Compound  Space group  Case  Theory  Remark  Mean atomic volume [A^3/atom]  experiment
platinum disulfide  No. 164  -  PET-MAD-S 1.6+D3(BJ) (machine-learned potential)  doubtful: it relaxed to a cell whose proportions differ from the given one's by over 8%  18.5  volume 18.26 Å³/atom (diffraction)
ordered Hf1.5Zr0.5N  No. 38  at 20 GPa  PET-OMat-S (machine-learned potential)  -  14.3  -
trigonal tellurium  -  +0.75% uniaxial strain along [11-20]  DFT (LDA)  -  32.2  unstrained Te (P3221): volume 33.77 Å³/atom (diffraction)
ordered GaSb0.5As0.5  No. 156  -  PET-OMat-S (machine-learned potential)  -  26.9  -
SrPbTi2O6  P4/mmm  +0.5% biaxial strain in the (001) plane  DFT (r2SCAN)  -  12.2  -
cubic CsPbF3  Pm-3m  -  MACE-MPA-0 (machine-learned potential)  -  23.7  volume 22.12 Å³/atom (diffraction)
Pb3ZrHf2O9  No. 123  -  DFT (PBEsol)  -  14.0  -
B2AlSb3  No. 44  -  DFT (PBEsol)  -  21.3  -
ordered Hf0.25Zr0.5Ti0.25O2  No. 21  +1.2% biaxial strain in the (001) plane  SevenNet-0 (machine-learned potential)  -  14.1  -
Sr2HfMoN4  C2/m  -  DFT (PBEsol)  -  13.1  -
beta-quartz silica  -  -  DFT (r2SCAN)  -  13.8  volume 13.23 Å³/atom (diffraction)
LaTaSe4  Cmc21  -  DFT (PBE)  -  26.8  -
cubic perovskite barium zirconate  -  started as R3m  rigid-ion Morse (force field)  -  14.8  volume 14.73 Å³/atom (diffraction)
ordered Mo2Ga0.5Al0.5C  No. 187  -  MACE-MPA-0 (machine-learned potential)  -  13.3  -
Ni3Cu3Si2  No. 25  -  DFT (PBEsol)  -  10.9  -
ordered Zr0.5Ti0.5SSe  No. 156  -4.5% biaxial strain in the (0001) plane  PBE+D3(BJ)-ATM  -  20.0  -
Li3Cd  Fm-3m  -  DFT (PBEsol)  -  17.8  -
Co3Cu4Pt  No. 156  -  SevenNet-0 (machine-learned potential)  -  12.2  -
Nb6PtAu  No. 200  -0.8% biaxial strain in the (001) plane  MACE-MPA-0 (machine-learned potential)  -  17.5  -
PdCu5Sn2  No. 6  -1% uniaxial strain along [100]  DFT (PBEsol)  -  14.2  -
SrGaAl2Si  No. 164  -2% uniaxial strain along [1-100]  DFT (PBE)  -  23.4  -
GeSi7  Cm  at 1 GPa  Tersoff (force field)  -  20.1  -
GaAl2N3  P3m1  -  CHGNet 0.3.0 (machine-learned potential)  -  11.0  -
Y3Ni13B2  No. 191  -  DFT (PBE)  -  12.8  -
spinel cobalt orthotitanate  No. 227  at 10 GPa  DFT (PBEsol)  -  9.8  -
NaAgS  Pnma  at 8 GPa  DFT (LDA)  -  16.2  -
WMoO6  P4mm  -1% biaxial strain in the (001) plane  DFT (PBE)  -  14.4  -
ordered W0.5Mo0.5S1.5Se0.5  No. 156  +1.5% uniaxial strain along [1-100]  PBE+D3(BJ)  -  18.1  -
KMo2AgC2  No. 187  +0.75% uniaxial strain along [0001]  RPBE  -  16.3  -
Cr4PdC2P  No. 140  -  DFT (PBE)  -  10.3  -
AgFeVO4  No. 74  -  PBE+U  -  12.4  -
InGa2Al3P6  No. 6  -  DFT (PBEsol)  -  21.1  -